DFT results

orthorhombic Ca<sub>4</sub>TeSF<sub>4</sub> in #65, uniaxially strained by +2.4% along [010]
functional: MACE-MPA-0 (machine-learned potential)
V/N: 18.7 Å3/atom

monoclinic FeMnPtPd<sub>2</sub>Ni<sub>3</sub> in #6
functional: GGA-PBEsol
mean density of states in a window of roughly ±0.2 eV centred on E<sub>F</sub>: 0.947 states/eV per atom
spin polarization near E<sub>F</sub>: -52.15 %
largest atomic spin magnetic moment: 3.428 μB

tetragonal Mo<sub>8</sub>Cr in #139
functional: MACE-MPA-0 (machine-learned potential)
isotropic shear modulus μ (Hill approximation): 110.2 GPa
E<sub>VRH</sub>: 294.5 GPa
elastic modulus C<sub>11</sub>: 509.4 GPa
elastic modulus C<sub>12</sub>: 200.3 GPa
elastic modulus C<sub>13</sub>: 195.5 GPa
elastic modulus C<sub>33</sub>: 501.6 GPa

rhombohedral Sc<sub>4</sub>Ir<sub>3</sub> in #166
functional: r²SCAN
elastic modulus C<sub>33</sub>: 185.0 GPa
elastic modulus C<sub>44</sub>: 63.59 GPa
Poisson's ratio (Voigt–Reuss–Hill average): 0.329
polycrystalline P-wave velocity: 4.638 km s⁻¹
isotropic aggregate V<sub>S</sub>: 2.341 km s⁻¹
Debye temperature (elastic): 295.0 K

monoclinic HfTa<sub>4</sub>Fe in #12
functional: HSE
remark: doubtful
enthalpy of formation: 0.16 eV per atom

orthorhombic Sb<sub>2</sub>Te<sub>3</sub> in #42
functional: r2SCAN+D3(BJ)
remark: doubtful: the gap is so narrow that the bands may be inverted
m<sub>e</sub>*: 0.10 m_e

tetragonal ZrVCu<sub>2</sub>Ga<sub>4</sub> in #99, uniaxially strained by +1.5% along [100]
functional: HSE12s
computed energy band gap: 0.00 eV

cubic Ni in #223
functional: GGA-PBEsol
mean density of states in a window of roughly ±0.2 eV centred on E<sub>F</sub>: 1.999 states/eV per atom
spin polarization near E<sub>F</sub>: -79.61 %
largest atomic spin magnetic moment: 0.620 μB
observed: Ni (Fm-3m): ordered moment 0.6 μB (for Ni, reduced to saturation at 0 K)

orthorhombic C<sub>10</sub>H<sub>4</sub>F<sub>2</sub>O<sub>2</sub>Se in #62
functional: HSE06+D3
bulk modulus K: 11 GPa

tetragonal CrMnPt<sub>6</sub> in #123
functional: PBEsol+SOC
net magnetic moment μ: 0.84 μ_B/atom

pyrite PtN<sub>2</sub>, under biaxial strain of -1% in the (111) plane
functional: DFT-LDA
hole conductivity effective mass (directional harmonic mean): 0.279 m_e
strain-induced change in total energy: 3.422 meV atom⁻¹
avg. in-plane stress (+ = tension): -5.825 GPa

monoclinic V<sub>3</sub>Te<sub>2</sub>Se<sub>4</sub> in #8
functional: r2SCAN+D3(BJ)
V/N: 21.3 Å3/atom

hexagonal VSn in #191, under biaxial strain of -1% in the (10-10) plane
functional: r²SCAN
c-axis lattice parameter: 4.577 Å
crystallographic density D<sub>x</sub>: 7.234 g/cm³
mean nearest-neighbour distance: 2.719 Å
shortest bond length from V to its first coordination sphere: 2.692 Å
longest center-to-vertex distance in the V coordination polyhedron: 2.775 Å
perpendicular strain ε<sub>⊥</sub> along the (10-10) normal: 0.632 %

rhombohedral CsNa<sub>2</sub>Sb in #160
functional: HSE
crystallographic density D<sub>x</sub>: 2.894 g/cm³
mean nearest-neighbour distance: 3.268 Å
length of lattice vector a: 5.410 Å
c-axis lattice parameter: 20.41 Å
average Sb-site bond length (6 nearest neighbors): 3.175 Å

tetragonal Y<sub>3</sub>O<sub>4</sub>Br in #123
functional: DFT-LDA
V/N: 16.0 Å3/atom

SnV2S6 in C2/m, spins alternating (010) planes
functional: OFR2
remark: doubtful: it includes the strain energy of another functional's geometry
energy difference E − E<sub>FM</sub> (reference initialized as FM): 91.00 meV per V atom